First-principles data

r²SCAN run on InTl4P3S3 [Pmm2] finished: calculated band gap = 0.19 eV
GGA-PBEsol run on Al4Rh3Ru [P4/mmm], with the lattice vectors of RuCo3Al4 (remark: without LO-TO splitting) finished: top zone-centre optical mode = 486 cm^-1
MACE-MPA-0 (machine-learned potential) run on ordered SrPbGeSb1.5As0.5 [Cm] finished: compression modulus = 30 GPa
AM05 run on ZnCd5S2Te4 [P3m1] (remark: doubtful: the gap is so narrow that the bands may be inverted) finished: harmonic mean of the directional hole effective masses = 0.176 m0
GGA-PBEsol run on In2Y4O [I4/mmm] finished: compression modulus = 72 GPa
PET-OMat-S+D3(BJ) (machine-learned potential) run on Al3BN2P2 [P-4m2], +1.6% isotropic strain within the (001) plane finished: volume per atom = 12.9 Å³ per atom
HSE12s run on Cu2LiSbS4 [I-4] finished: volume per atom = 20.3 Å³ per atom
GGA-PBEsol run on Zn2CdTe3 [Cc], -1.5% isotropic strain within the (001) plane (remark: without LO-TO splitting) finished: top zone-centre optical mode = 191 cm^-1
GGA-PBEsol run on SnCaO3 [R-3] finished: minimum optical phonon frequency ω_min at the Γ point (imaginary modes negative) = 151.8 cm^-1, mean κ_lat (T = 300 K) = 11.06 W m⁻¹ K⁻¹, κ_lat ⊥ c at 300 K = 12.28 W m⁻¹ K⁻¹, κL,c(300 K) = 8.633 W m⁻¹ K⁻¹, isotopically pure lattice thermal conductivity κ_pure at 300 K, averaged over x, y and z = 11.22 W m⁻¹ K⁻¹ [experiment: SnCaO3 (Pnma): thermal conductivity = 0.0302 W/(cm K) (317.9 K, specimen density 5.08 g/cm3, 0.57% water absorption, second run), thermal conductivity = 0.0333 W/(cm K) (ceramic, 338.6 K, sample density 5.08 g/cm3, water absorption 0.57%, longitudinal heat flow)]
MACE-MPA-0 (machine-learned potential) run on D022 Pt3V finished: minimum optical phonon frequency ω_min at the Γ point (imaginary modes negative) = 96.77 cm^-1
LDA run on RhMg [R-3m] finished: near-Fermi-level density of states (DOS, window half-width ≈ 0.4 eV) = 0.757 states/eV per atom
HISS+SOC run on CuNbTi2 [Fm-3m] finished: calculated band gap = 0.00 eV
TPSS run on Cu4PtMg [F-43m] finished: formation enthalpy = -0.18 eV atom⁻¹
HSE run on LuLa3Se4F4 [Imm2] finished: average distance from La to its 3 nearest neighbors = 2.458 Å
MACE-MPA-0 (machine-learned potential) run on Ni3Mo [P63/mmc] finished: θD from the mean sound velocity = 443.9 K
r²SCAN run on GaCuPdIr [F-43m], pressure: 5 GPa finished: a-axis lattice constant = 5.950 Å, mass per unit volume = 13.62 g cm⁻³, ⟨dNN⟩ = 2.576 Å, shortest Ga–neighbor distance in the first coordination shell = 2.576 Å, longest Ga bond length in the first coordination shell = 2.576 Å, volume strain εV = -2.187 %
r²SCAN run on LuTi2Al3Ga [Fmm2] finished: mass per unit volume = 5.670 g cm⁻³, ⟨dNN⟩ = 2.696 Å, a-axis lattice constant = 5.404 Å, cell parameter along the b axis = 9.520 Å, cell length c = 9.594 Å, average distance from Ga to its 9 nearest neighbors = 2.785 Å
LDA run on Li3NbO4 [I4/mmm] finished: volume per atom = 8.5 Å³ per atom [experiment: Li3NbO4 (C2/m): volume = 9.48 Å³/atom (300 K, diffraction)]
r²SCAN run on Ni2GaSi [P63/mmc] finished: formation enthalpy = -0.32 eV atom⁻¹
GGA-PBEsol run on GaIn2YN4 [P-42m] finished: minimum optical phonon frequency ω_min at the Γ point (imaginary modes negative) = 117.2 cm^-1
GGA-PBEsol run on HfZnN2 [P3m1], uniaxial strain ε = +3% along [0001] finished: volume per atom = 12.1 Å³ per atom
r²SCAN run on NaFeO6Br [P312] (remark: doubtful: two programs disagree under PBEsol) finished: minimum optical phonon frequency ω_min at the Γ point (imaginary modes negative) = 158.6 cm^-1
MACE-MPA-0 (machine-learned potential) run on GaNaH4 [F-43m] finished: formation enthalpy = -0.10 eV atom⁻¹
rVV10 run on Sn2GeS5Se [P3m1] (remark: without LO-TO splitting) finished: top zone-centre optical mode = 336 cm^-1